With HSE, we obtain for the Co-Ni-Pt compound Co6NiPt (space group P4/mmm, No. 123) (1 + 1 superlattice) a density of states within about 0.4 eV of the Fermi energy of 0.417 states/eV per atom, a spin polarization near the Fermi level of -51.09 % and a highest spin moment of any atom of 2.136 μB. Calculations on Al2Se3 (dialuminum triselenide) (space group Imm2, No. 44) with GGA-PBEsol yield a mean atomic volume of 25 Å³/atom. Experiment gives Al2Se3 (Cc) a volume of 24.63 Å³/atom (diffraction). With TPSS, we obtain for CdAgNaSeS (space group P3m1, No. 156) (1 + 1 superlattice) a mean atomic volume of 23 Å³/atom. Calculations on the vanadium chromium tin carbide VCrSnC (space group P-3m1, No. 164) with PET-OMat-S (machine-learned potential) yield a stiffness matrix element C44 of 61.70 GPa, a highest Γ-point phonon frequency of the simulation cell of 638.7 cm^-1, a polycrystalline Poisson's ratio ν (Hill average) of 0.281, a polycrystalline longitudinal elastic wave velocity vl of 5.318 km/s, a transverse acoustic velocity vT in polycrystalline form of 2.933 km/s and a Debye temperature ΘD from the average sound velocity of 410.6 K.